At the optB88-vdW level, Cd1 Pb3 Se3 Te1 in R3m, #160 shows an orientationally averaged effective hole mass (harmonic average) of 0.316 m0, a G_VRH of 18.73 GPa, a VRH Young's modulus of 49.50 GPa, an elastic stiffness coefficient c11 of 67.46 GPa and an elastic stiffness coefficient c12 of 37.10 GPa.
At the DFT-LDA level, Hg3 Se1 Te3 Zn1 in Pmm2, #25 (remark: doubtful: it includes the strain energy of another functional's geometry) shows an enthalpy of formation of -0.21 eV per atom.
According to r2SCAN meta-GGA, PdCo3GeSi3 in R3 has an atomic volume of 11.8 Å³ per atom.
According to r2SCAN0, B1 Ba1 F1 Mg1 O3 in P-6, #174 has a computed E_g of 7.00 eV.
According to r2SCAN meta-GGA, Mg2CdZnO4 in R-3m (+1% uniaxial strain along [0001]) has a strain-induced change in total energy of 0.845 meV atom⁻¹ and a uniaxial stress (tension positive) of 2.751 GPa.
At the r2SCAN+D3(BJ) level, Bi1 I6 Rh1 in C2, #5 (uniaxially strained by -0.75% along [100]) shows a strain-induced change in total energy of 0.163 meV atom⁻¹ and a uniaxial stress (tension positive) of -0.182 GPa.
At the HSE06 hybrid DFT level, O2 Pb1 in I4/m, #87 shows an atomic volume of 17.4 Å³ per atom. Experimentally, O2 Pb1 (P42/mnm) has a volume of 13.87 Å³/atom (diffraction).
At the DFT (PBEsol) level, Pt2 Rh1 Sn1 in P4/mmm, #123 shows a wavenumber of the lowest-lying optical phonon at the Brillouin zone centre (negative if imaginary) of 100.9 cm⁻¹.
According to PET-OMat-S (machine-learned potential), Hf1 Li1 Ni1 in I4mm, #107 has an atomic volume of 15.2 Å³ per atom.
According to GW (G0W0 from r2SCAN), HP-Bi2O3 in P31c (-1.6% biaxial strain in the (0001) plane) has a computed lowest direct bandgap of 2.430 eV. Measurements on unstrained Bi2O3 (β, tetragonal, P-421c) find a band gap of 2.58 eV.
According to DFT-LDA, Cs1 H2 K1 Pd1 in I4mm, #107 has an electron effective mass of 0.33 m0.
At the vdW-DF2 level, Au2 Ca1 S4 Si1 in Pmn21, #31 shows a computed E_g of 1.71 eV.
At the PET-MAD-S 1.6 (machine-learned potential) level, Ga1 In1 S1 Te1 in Pmn21, #31 (remark: doubtful: it relaxed to a cell whose proportions differ from the given one's by over 8%) shows an enthalpy of formation of -0.51 eV per atom.
At the r2SCAN meta-GGA level, Ba1 Ga1 Pd1 Sr1 in R3m, #160 shows a ρ_calc of 4.537 g/cm^3, a nearest-neighbor distance averaged over all atoms of 2.958 Å, a length of lattice vector a of 4.468 Å, a unit-cell parameter c of 25.47 Å and an average of the 3 shortest interatomic distances from the Pd site of 2.580 Å.
At the HSE06 hybrid DFT level, Al3 As2 Cu1 Te2 in P-4m2, #115 (in the CuGa3As2Te2 lattice) (remark: without LO-TO splitting) shows a highest phonon wavenumber at q = 0 (without LO–TO splitting) of 382 cm⁻¹.
At the HISS level, Al1 Na1 O2 in I-42d, #122 shows a computed E_g of 6.94 eV.